First-principles data

| Formula | Symmetry | System | Theory | Remark | Result | experiment |
|---|---|---|---|---|---|---|
| δ2-molybdenum mononitride | - | (11-20) in-plane biaxial strain of +2.25% | rSCAN | - | density of states within about 0.2 eV of the Fermi energy 0.505 states/eV per atom; average Fermi velocity 6.648 10⁵ m/s | - |
| cubic Ti3AlB | Pm-3m | - | WC | - | density of states within about 0.2 eV of the Fermi energy 0.616 states/eV per atom | - |
| tetragonal Ta2Ga3 | P4/m | - | PW91 | - | density of states within about 0.2 eV of the Fermi energy 0.472 states/eV per atom | - |
| tetragonal WO2 (tungsten(IV) oxide) | P42/mnm | in the GeO2 lattice | PBE | - | density of states within about 0.2 eV of the Fermi energy 0.537 states/eV per atom | - |
| hcp Ta | P63/mmc | - | r2SCAN | - | density of states within about 0.2 eV of the Fermi energy 1.185 states/eV per atom; average Fermi velocity 5.222 10⁵ m/s | - |
| rhombohedral NiCoO2 | R-3m | in the PtCoO2 lattice | r2SCAN | doubtful | density of states within about 0.2 eV of the Fermi energy 1.579 states/eV per atom; spin polarization P close to the Fermi level -37.36 % | - |
| tetragonal ordered Pt3Ga0.5Al0.5 | P4/mmm | under 1.5 GPa | PBE | - | density of states within about 0.2 eV of the Fermi energy 0.624 states/eV per atom | - |
| orthorhombic KYGa2Sb2 | Pmm2 | under 3 GPa | r2SCAN | - | density of states within about 0.2 eV of the Fermi energy 0.309 states/eV per atom | - |
| trigonal ZrMoCN | P3m1 | +1.12% [11-20]/[1-100] shear strain | vdW-DF-cx | - | density of states within about 0.2 eV of the Fermi energy 0.701 states/eV per atom; average Fermi velocity 3.197 10⁵ m/s; E(ε) − E(0) 0.686 meV per atom; σ_shear 1.676 GPa | - |
| CoRuGeSi | P4mm | -1% biaxial strain in the (110) plane | r2SCAN | - | density of states within about 0.2 eV of the Fermi energy 0.562 states/eV per atom; average Fermi velocity 2.841 10⁵ m/s; E(ε) − E(0) 3.612 meV per atom; average in-plane normal stress (+ tensile, − compressive) -4.622 GPa | - |
| orthorhombic La2MgGe3Si3 | Amm2 | - | PBEsol | - | density of states within about 0.2 eV of the Fermi energy 0.326 states/eV per atom | - |
| rock-salt hafnium(III) nitride | - | - | PBE | - | density of states within about 0.2 eV of the Fermi energy 0.311 states/eV per atom; average Fermi velocity 10.71 10⁵ m/s; direction-averaged Drude plasma frequency 9.149 eV; ρ × λ (directional average) 6.613 10⁻¹⁶ Ω m² | HfN (Fm-3m): plasma energy 7.3 eV (film, 295 K, Drude-Lorentz fit to published optical spectra) |